First-principles data

crystal; symmetry; case; functional; remark; result; observed
sphalerite (ZnS); -; -; AM05; doubtful: it includes the strain energy of another functional's geometry; energy relative to the R3m structure -1.85 meV/atom; -
Ga3PAs2; #31; -; WC; -; volume 22.2 Å³/atom; -
ordered W0.25Mo0.75SSe; #156; +5.4% shear strain between [11-20] and [1-100]; PBE+D3(BJ); -; "mean distance to the nearest neighbour 2.437 Å; shortest distance from S to its first shell of neighbours 2.385 Å; longest distance from S to its first shell of neighbours 2.437 Å"; -
NaNbS2; P63/mmc; +1.5% biaxial strain in the (10-10) plane; GGA-PBE; -; volume 18.5 Å³/atom; unstrained NaNbS2 (P63/mmc): volume = 17.81 Å³/atom (diffraction)
Hg6SeTe5; #164; -; GGA-PBEsol; -; volume 26.4 Å³/atom; -
AuAgTe4; P2/c; -4.5% biaxial strain in the (100) plane, other dimensions held; GGA-PBEsol; doubtful; energy relative to the unstrained cell 21.87 meV/atom; -
Pd; -; -; GGA-PBE; -; elastic constant C44 66.67 GPa; C44 = 71.6 GPa (fcc)
ordered Sn0.5Si0.5O2; #51; at 6 GPa; rigid-ion Morse (force field); -; volume 21.2 Å³/atom; -